## MoV (Fd-3m), (110) surface, d_slab = 17.2 Å
HSE12s results
calculated bandgap energy: 0.00 eV

## Ir2Zr (I4_1/amd), (001) surface, d_slab = 18.5 Å
DFT-HSE06 results
calculated bandgap energy: 0.00 eV
experiment: bulk Ir2Zr (Laves, Fd-3m): band gap = 0 eV (a metal, no gap)

## GaInTe3 (Cc), (010) surface, d_slab = 12.8 Å
HSE12s results
calculated bandgap energy: 1.59 eV

## CN2Nb6, thin (10-10)-oriented layer, ~9 Å thick, indexed on the ordered crystal's axes
optPBE-vdW results
calculated bandgap energy: 0.00 eV

## Ge4SiSn (Cm), (010) surface, slab thickness 6.1 Å, H-passivated
DFT-HSE06 results
calculated bandgap energy: 1.94 eV

## Nb3SeTe5 (Cm)
DFT (LDA) results
calculated bandgap energy: 0.00 eV

## Zr4Ni4LiAg (P4/m)
DFT-PBEsol results
calculated bandgap energy: 0.00 eV

## scheelite-type O4ScV, (001) surface, d_slab = 13.2 Å
DFT-HSE06 results
calculated bandgap energy: 4.10 eV
experiment: bulk O4ScV (I41/amd): optical gap = 3.49 eV (77 K, lowest band of the luminescence excitation spectrum)

## CS5Y5 (C2/m)
HISS results
calculated bandgap energy: 0.00 eV

## WPd3 (I4/mmm), (100) surface, 7.7 Å film
DFT-HSE06 results
calculated bandgap energy: 0.00 eV

## C4TiVZr2 (R3m), (11-20) surface, d_slab = 7.9 Å
DFT-PBEsol results
calculated bandgap energy: 0.00 eV

## Hf2NiTa (P4/mmm), (110) surface, d_slab = 13.2 Å
DFT-r2SCAN results
calculated bandgap energy: 0.00 eV

## Ga-III, (110) surface, d_slab = 9.9 Å
DFT (LDA) results
calculated bandgap energy: 0.00 eV
experiment: bulk Ga (Cmce): band gap = 0 eV (a metal, no gap)

## Ti2Pd2In (P4/mbm), (100) surface, 11.0 Å film
DFT-HSE06 results
calculated bandgap energy: 0.00 eV

## As2Ge2KNa (P3m1), (11-20) surface, d_slab = 7.6 Å
HSE03 results
calculated bandgap energy: 0.85 eV

## Ir2Si (Pnma), (100) surface, d_slab = 7.9 Å
DFT-HSE06 results
calculated bandgap energy: 0.00 eV

## La2SbO2 (I4/mmm), (101) surface, 11.5 Å film
DFT-PBEsol results
calculated bandgap energy: 0.00 eV
experiment: La2SbO2 (anti-ThCr2Si2 type tetragonal, I4/mmm): band gap = 0.17 eV (film, optical absorption)

## MgScZr2, thin (110)-oriented layer, ~9 Å thick, outermost Mg replaced by Zn
HISS+SOC results
calculated bandgap energy: 0.00 eV

## Pt2Al3 (P-3m1), (11-20) surface, 8.4 Å film
r2SCAN+rVV10 results
calculated bandgap energy: 0.00 eV

## MnRh6Al5 (Cmmm), (010) surface, 6.3 Å film
DFT-HSE06 results
calculated bandgap energy: 0.00 eV

## MoTa4 (R-3m), (10-11) surface, d_slab = 11.5 Å
DFT-HSE06 results
calculated bandgap energy: 0.00 eV

## Ge2W, thin (101)-oriented layer, ~12 Å thick, outermost Ge replaced by Si
DFT-r2SCAN results
calculated bandgap energy: 0.00 eV

## BaF6V (R-3m), (11-20) surface, d_slab = 11.1 Å
HISS results
calculated bandgap energy: 4.30 eV

## As4Zn (P2_1/c)
DFT-HSE06 results
calculated bandgap energy: 0.00 eV

## MgO3Si post-perovskite (Cmcm)
vdW-DF-cx results
calculated bandgap energy: 5.30 eV
experiment: MgO3Si (enstatite, Pbca): band gap = 8.8 eV (300 K, normal-incidence specular reflectance)

## KCl2 (P-1)
DFT-HSE06 results
calculated bandgap energy: 3.83 eV

## As2PSSc4 (Imma)
DFT-HSE06 results
calculated bandgap energy: 0.00 eV

## Cl5Fr2MoO (I4mm)
HSEsol results
calculated bandgap energy: 2.59 eV

## CdMgSe4Zn2 (Cm), (010) surface, d_slab = 8.2 Å
DFT-PBEsol results
calculated bandgap energy: 1.91 eV

## Ti3SiC (Pnma), (001) surface, 5.9 Å film
HISS results
calculated bandgap energy: 0.00 eV

## Al2Ru3W, thin (110)-oriented layer, approximately 8 Å thick, {110} in cubic notation
DFT-HSE06 results
calculated bandgap energy: 0.00 eV

## AsCuMg (P3m1)
HSE03 results
calculated bandgap energy: 0.00 eV